Simulation summary

compound, symmetry, case, experimental value, functional, remark, result
Sn2Rh3Mn3, "P4mm, #99", -, -, LAK, -, "near-Fermi-level density of states (DOS, window half-width ≈ 0.2 eV) 0.425 states/eV per atom; spin polarisation in the vicinity of the Fermi level -50.24 %; highest spin magnetic moment among all atomic sites 4.040 Bohr magnetons"
GeZnSeTe, "P-6m2, #187", -, -, SCAN, doubtful, "near-Fermi-level density of states (DOS, window half-width ≈ 0.2 eV) 0.129 states/eV per atom"
MoTaC2, "P4/mmm, #123", -, -, DFT-PBE, -, "near-Fermi-level density of states (DOS, window half-width ≈ 0.2 eV) 0.472 states/eV per atom; ⟨vF⟩ 6.731 10⁵ m/s"
fluorite-type TiH2, -, "under uniaxial strain of +2.4% in the [111] direction, other dimensions fixed", -, DFT-PBEsol, -, "near-Fermi-level density of states (DOS, window half-width ≈ 0.2 eV) 0.546 states/eV per atom; ⟨vF⟩ 1.868 10⁵ m/s; E_strain 1.216 meV atom⁻¹; uniaxial stress σ (positive in tension) 3.214 GPa"
Sc7Mg, "P-6m2, #187", (0001) plane strained biaxially by -1.2%, -, DFT (LDA), -, "near-Fermi-level density of states (DOS, window half-width ≈ 0.2 eV) 1.900 states/eV per atom; E_strain 2.560 meV atom⁻¹; direction-averaged in-plane stress σip (positive for tension) -1.467 GPa"
TaZrN2, "P-6m2, #187", lattice parameters set to ZrMoN2 values, -, WC, -, "near-Fermi-level density of states (DOS, window half-width ≈ 0.2 eV) 0.432 states/eV per atom; ⟨vF⟩ 6.359 10⁵ m/s"
PdCu5Sn2, Pm, "+1% uniaxial strain along [100], other dimensions held", -, LAK, -, "near-Fermi-level density of states (DOS, window half-width ≈ 0.2 eV) 0.285 states/eV per atom"
WGeSi, "I4mm, #107", -, -, DFT-r2SCAN, -, "near-Fermi-level density of states (DOS, window half-width ≈ 0.2 eV) 0.102 states/eV per atom"
Ba2PSbTe6, Fm-3m, -, -, DFT (LDA), -, "near-Fermi-level density of states (DOS, window half-width ≈ 0.2 eV) 0.680 states/eV per atom"
W2RuAl5, P4/mmm, +2.25% shear strain between [100] and [001], -, DFT-r2SCAN, -, "near-Fermi-level density of states (DOS, window half-width ≈ 0.2 eV) 0.528 states/eV per atom"
TlZr, "P4/nmm, #129", -, -, r2SCAN+rVV10, -, "near-Fermi-level density of states (DOS, window half-width ≈ 0.2 eV) 1.037 states/eV per atom; ⟨vF⟩ 3.411 10⁵ m/s"
In2LiAgPt4, "P4/mmm, #123", -, -, DFT (LDA), -, "near-Fermi-level density of states (DOS, window half-width ≈ 0.2 eV) 0.267 states/eV per atom"
AlB2-type YB2, -, -0.75% [1-100] uniaxial strain, -, DFT-PBEsol, -, "near-Fermi-level density of states (DOS, window half-width ≈ 0.2 eV) 0.327 states/eV per atom; ⟨vF⟩ 6.096 10⁵ m/s; E_strain 0.894 meV atom⁻¹; uniaxial stress σ (positive in tension) -2.799 GPa"
Mn2NdSi2, "I4/mmm, #139", -, "ordered moment = 2.83 μB (for Nd, 1.6 K, neutron diffraction)", DFT-PBEsol, -, "near-Fermi-level density of states (DOS, window half-width ≈ 0.2 eV) 1.547 states/eV per atom; spin polarisation in the vicinity of the Fermi level 57.16 %; highest spin magnetic moment among all atomic sites 2.855 Bohr magnetons"
NiCdPCl, "I-4m2, #119", -, -, DFT-PBE, -, "near-Fermi-level density of states (DOS, window half-width ≈ 0.2 eV) 0.657 states/eV per atom"
AsTaTe4, "Cmmm, #65", pressurized to 0.5 GPa, -, DFT-r2SCAN, -, "near-Fermi-level density of states (DOS, window half-width ≈ 0.2 eV) 0.355 states/eV per atom"